Simulation summary

Q: What does PBEsol give for a (0 1 0)-oriented β-Ag2Te surface (P21/c) (thickness t = 8.8 Å)?
A: The average distance from each atom to its closest neighbor is 2.724 Å, the slab thickness between the outermost nuclei is 7.930 Å and the minimum interatomic distance is 2.691 Å.

Task: estimate the PBEsol result for Hg3 Se1 Te4 Zn2 (Cm).
Answer: lattice parameter a 7.657 Å, b lattice parameter 4.420 Å and lattice constant c 18.30 Å

Q: What does PBEsol give for a (0001)-oriented C40 CrSi2 surface (P6222) (thickness t = 4.2 Å)?
A: The WF is 4.64 eV.
As measured, CrSi2 (C40, P6222) has a work function of 3.9 eV.

Task: estimate the r²SCAN result for a (1 0 0)-oriented ordered In0.8Al0.2As surface (I-4m2) (thickness t = 6.4 Å).
Answer: computed VBM–CBM gap 0.52 eV

Task: estimate the PBE+D3(BJ) result for Si substituting for Al (site 3 of 3) in InGaAl3As5 (R3m) (1 in 12) (remark: doubtful: it includes the strain energy of another functional's geometry).
Answer: substitutional energy 1.66 eV

Task: estimate the MACE-MPA-0 (machine-learned potential) result for a (0 1 0)-oriented Ir1 O4 W1 surface (Cmmm) (thickness t = 13.3 Å).
Answer: specific surface energy 0.83 J m-2

Q: What does r2SCAN+rVV10 give for a (0 1 0)-oriented monoclinic ZrO2 surface (P21/c) (thickness t = 7.8 Å)?
A: The conduction band minimum below the vacuum level is 1.35 eV.
Measurements on ZrO2 (phase not stated) find an electron affinity of 2.5 eV.

Task: estimate the r²SCAN result for CsCl-type TiCo.
Answer: net magnetic moment μ 0.45 Bohr magnetons per atom

Task: estimate the HSE06 result for a (1 0 0)-oriented layered perovskite KLaTiO4 surface (thickness t = 9.5 Å).
Answer: computed direct band gap 4.138 eV
Measurements on bulk KLaTiO4 (P4/nmm) find a band gap of 4.09 eV (powder).

Task: estimate the PBE result for IrCoSi2 (Pmc21).
Answer: average volume per atom 12.9 Å³/atom

Task: estimate the PBE result for a (0001)-oriented K3 P1 surface (P63/mmc) (thickness t = 5.1 Å).
Answer: conduction band minimum below the vacuum level 1.83 eV

Q: What does PBEsol give for Ga substituting for Si in TiGeSi (F222) (1 in 12)?
A: The substitutional energy is 0.41 eV.